DFT results

formula & symmetry & system & method & remark & result & observed \\
\hline
delta1-MoN(11$\bar{2}$0) surface & - & thickness t = 7.2 Å & PET-OMAD-S (machine-learned potential) & - & γ$_{surf}$ 2.11 J/m^2 & - \\
SnPtS$_{2}$Se$_{2}$ & P2/m, No. 10 & freestanding sheet, 3L & HSE06@PBE & - & conduction band minimum below the vacuum level 4.62 eV & - \\
ordered Ga$_{0.5}$Al$_{0.5}$As$_{0.5}$Sb$_{0.5}$(11$\bar{2}$0) surface & P3m1, No. 156 & thickness t = 10.6 Å & GGA-PBE & - & computed band gap E$_{g}$ 0.94 eV & - \\
cubic ZrC & - & $\mathrm{N_{C}}$, 1 in every 16 substituted & rVV10 & - & N(E) within ~0.4 eV of E$_{F}$ 0.163 states/eV per atom & - \\
Ge3Si12P & P1 & close pair & PET-MAD-S 1.6 (machine-learned potential) & - & defect pairing energy (negative when pairing is favourable) 0.644 eV & - \\
Al$_{3}$As$_{2}$Sb & I$\bar{4}$m2, No. 119 & neutral $\mathrm{V_{As}}$, supercell of 30 atoms & LDA & doubtful: the moment doesn't fit the electron count, so bands are partly filled on this k-mesh & computed largest energy gap near the Fermi level 0.280 eV; computed HOMO-LUMO energy gap ΔE$_{HL}$ 0.000 eV & - \\
InGa$_{2}$Al$_{3}$N$_{6}$ & P3m1, No. 156 & neutral $\mathrm{V_{N}}$ (site 4 of 6), supercell of 36 atoms & GGA-PBE & - & average displacement of first-nearest-neighbor atoms away from the defect site -0.081 Å; maximum displacement of a host atom from its unrelaxed position 0.192 Å & - \\
ordered Ga$_{0.75}$Al$_{0.25}$N(010) surface & C2/m, No. 12 & thickness t = 7.5 Å & LDA & doubtful: it includes the strain energy of another functional's geometry & γ$_{surf}$ 2.57 J/m^2 & - \\
In$_{2}$GaP$_{3}$(010) surface & Imm2, No. 44 & thickness t = 18.2 Å & HSE06@PBE & - & computed min. direct gap 1.780 eV & - \\
Ga$_{6}$P$_{3}$As$_{2}$Sb & P3m1, No. 156 & neutral $\mathrm{Ga_{P}}$ (site 2 of 3), relative to the pure elements, supercell of 36 atoms & GGA-PBE & - & formation enthalpy 1.74 eV & - \\
alpha-MgCl2 & R-3m & sheet, 3 layers & HSE & - & computed band gap E$_{g}$ 7.27 eV & bulk MgCl2 (R-3m): band gap = 9.2 eV \\
MoCrSi$_{2}$ & P2$_{1}$, No. 4 & - & GGA-PBE & - & computed band gap E$_{g}$ 0.00 eV & - \\
WTe2 & - & Sb substituting for Te in a sheet, under +1% of biaxial strain in its plane, 4.17% Sb & GGA-PBEsol & doubtful & workfunction 4.80 eV & - \\
hexagonal GaTe & P63/mmc & sheet, 3 layers & PBE+D3(BJ) & - & cleaving energy 0.32 J/m^2 & - \\
HfSSe & - & freestanding sheet & HSE & - & computed largest energy gap near the Fermi level 1.346 eV; computed HOMO-LUMO energy gap ΔE$_{HL}$ 1.346 eV & - \\
Ga$_{3}$TeSe$_{2}$ & - & freestanding sheet & rSCAN & - & VBM depth below vacuum 5.92 eV & - \\
Ni$_{3}$Sn$_{4}$ & C2/m, No. 12 & - & GGA-PBEsol & - & a 12.11 Å; lattice constant b 4.037 Å; c lattice constant 5.185 Å; ρ$_{calc}$ 8.838 g/cm^3; average nearest-neighbor distance ⟨d$_{NN}$⟩ 2.571 Å; lattice parameter β (conventional cell) 105.3 degrees & a = 12.214, b = 4.06, c = 5.219 Å (diffraction, on the paper's own axes), density = 8.65 g/cm³ (298 K) \\
Cd2SeS & P-4m2 & I substituting for Se (site 2 of 2), 1 in 6 & GGA-PBEsol & - & a 4.261 Å; c lattice constant 18.19 Å; mean distance between the dopant and its 4 nearest neighbours 2.990 Å; volume change per atom 3.761 % & - \\
MnPtS$_{4}$ & P2/m, No. 10 & freestanding sheet, 1-layer slab & r²SCAN & - & conduction band minimum below the vacuum level 5.38 eV & - \\
B-Ta$_{2}$O$_{5}$(001) surface & - & thickness t = 8.0 Å & r²SCAN & - & computed band gap E$_{g}$ 3.42 eV & bulk Ta2O5 (phase not stated): band gap = 3.9 eV \\
ordered Si$_{0.5}$Sn$_{0.5}$ & R$\bar{3}$m, No. 166 & neutral $\mathrm{V_{Sn}}$ (next to 3 Si and 1 Sn), 32-atom host supercell, Si-rich regime & AM05 & doubtful: it includes the strain energy of another functional's geometry & formation enthalpy 3.18 eV & - \\
L12 FeNi3 & Pm-3m & (111) surface, 6.0 Å film & GGA-PBEsol & doubtful & near-E$_{F}$ spin polarization -54.43 % & - \\
PdNiGe$_{2}$(010) surface & Pmc2$_{1}$, No. 26 & thickness t = 18.0 Å & r²SCAN & - & workfunction 4.25 eV & - \\
Zr$_{3}$Si$_{3}$N$_{8}$ & R3, No. 146 & - & PET-OMat-S (machine-learned potential) & - & C44 79.96 GPa; ω$_{max}$(Γ) of the simulation cell 890.2 cm⁻¹; Poisson's ratio (Voigt–Reuss–Hill average) 0.288; longitudinal wave speed c$_{L}$ in a polycrystal 7.289 km s⁻¹; speed of sound (shear waves, polycrystal) 3.979 km s⁻¹; Debye temperature from elastic constants 576.4 K & - \\
Al$_{2}$MnCu(110) surface & P4/mmm, No. 123 & thickness t = 7.9 Å & r²SCAN & - & workfunction 4.68 eV & - \\
AuO$_{2}$(001) surface & I4$_{1}$/amd, No. 141 & thickness t = 7.1 Å & r²SCAN & - & computed band gap E$_{g}$ 0.00 eV & - \\
Hf$_{6}$C$_{5}$ & C2/m, No. 12 & - & LDA & - & N(E) within ~0.4 eV of E$_{F}$ 0.240 states/eV per atom & - \\
ZnSiSb$_{2}$(11$\bar{2}$0) surface & P3m1, No. 156 & thickness t = 6.5 Å & GGA-PBE & - & N(E) within ~0.2 eV of E$_{F}$ 0.588 states/eV per atom & - \\
ordered AlP$_{0.2}$As$_{0.6}$Sb$_{0.2}$ & P1, No. 1 & - & r²SCAN & - & computed largest energy gap near the Fermi level 1.133 eV; computed HOMO-LUMO energy gap ΔE$_{HL}$ 1.133 eV & - \\
NaLiGaH$_{2}$ & I4mm, No. 107 & $\mathrm{Si_{Ga}}$, 1 in every 5 substituted & LDA & - & energy of substitution 0.44 eV & - \\
ordered In$_{0.5}$Ga$_{0.5}$Sb & P3m1, No. 156 & - & PET-OMat-S (machine-learned potential) & without LO-TO splitting & highest phonon wavenumber at q = 0 (without LO–TO splitting) 189 cm⁻¹ & - \\
V3WC4 & Pm-3m & B substituting for C (next to 6 V), 25% B & GGA-PBEsol & - & a 4.214 Å; mean distance between the dopant and its 6 nearest neighbours 2.107 Å; volume change per atom 1.663 % & - \\